Crystal, Symmetry, Case, Theory, Remark, Result, measured
Ge3W5, "P6_3/mcm, No. 193", "neutral antisite W on the Ge sublattice, 32-atom cell, Ge-rich growth conditions", DFT (PBE), doubtful: it includes the strain energy of another functional's geometry, defect formation enthalpy ΔHf -0.38 eV, -
Co4NbTi, "F-43m, No. 216", "neutral Nb vacancy defect, 24-atom host supercell", r2SCAN meta-GGA, -, density of electronic states g(E) within roughly 0.4 eV on either side of the Fermi level 1.116 states/eV per atom; degree of spin polarisation around EF -24.72 %; net μ_spin per cell 18.41 μ_B; highest spin moment of any atom 1.471 μ_B, -
SSeW, "P-3m1, No. 164", "2D slab, 5-layer stack", PBE+D3(BJ), -, energy of cleavage 0.60 J/m^2, -
AlInN2, "I-42d, No. 122", -, BLYP, doubtful: it includes the strain energy of another functional's geometry, enthalpy of formation -0.63 eV atom⁻¹, -
BaO6SnSrTi, "F-43m, No. 216", "La dopant on a Ba site, substituted fraction x = 1/4", DFT-LDA, -, theoretical largest eigenvalue gap in the neighborhood of the Fermi level 3.449 eV; theoretical HOMO-LUMO energy gap ΔEHL 0.000 eV, -
tripotassium phosphide(0001) surface, "P6_3/mmc, No. 194", 10.1 Å thin film, HSE06 hybrid DFT, -, electron affinity 1.66 eV, -
Se2SnZn, "R3m, No. 160", "Bi dopant on a Se site (next to 3 Sn), substituted fraction x = 1/14", PBE+D3(BJ), -, substitutional energy 0.99 eV, -
lutetium orthoaluminate, "R3c, No. 161", -, r2SCAN meta-GGA, doubtful: it includes the strain energy of another functional's geometry, enthalpy of formation -3.53 eV atom⁻¹, -
Li3Te3Tl, "Pm-3m, No. 221", "Cd dopant on a Tl site, substituted fraction x = 1/4", r2SCAN meta-GGA, -, a 5.968 Å; average distance from the dopant site to its 6 nearest neighbors 2.933 Å; per-atom volume change ΔV/V0 -1.491 %, -
tetragonal iron hemiboride, -, -, BLYP, -, density of electronic states g(E) within roughly 0.2 eV on either side of the Fermi level 0.816 states/eV per atom; degree of spin polarisation around EF -16.31 %; highest spin moment of any atom 1.733 μ_B, "ordered moment = 1.9 μB (tetragonal CuAl2-type, for Fe)"
MoNbSSe3, "P3m1, No. 156", "P dopant on a S site (next to 3 Nb), substituted fraction x = 1/6", r²SCAN+D3(BJ), -, substitutional energy 2.02 eV, -
GeSSe, "P3m1, No. 156", -, PBEsol+D3(BJ), -, enthalpy of formation -0.28 eV atom⁻¹, -
Al2SSe, "P-3m1, No. 164", "2D slab, 3-layer stack", PBE+D3(BJ), -, theoretical energy band gap 1.49 eV, -
Zn4S3Se, P3m1, "(11-20) surface, 9.5 Å film", HSE06@PBE, -, electron affinity 3.05 eV, -
AlAs3I3Li3Sc2, "P31m, No. 157", -, PET-OMat-S (machine-learned potential), -, V/N 25.0 Å3/atom, -
diantimony trioxide, "Pccn, No. 56", -, DFT (PBEsol), -, a 4.930 Å; lattice parameter b 12.35 Å; lattice constant c 5.408 Å; ρ 5.883 g/cc; average nearest-neighbor distance ⟨dNN⟩ 2.021 Å; minimum nearest-neighbour distance 2.011 Å, "a = 4.891, b = 12.43, c = 5.406 Å (beta, orthorhombic valentinite, 20 K, powder neutron diffraction, on the paper's own axes), density = 5.7 g/cm³ (valentinite)"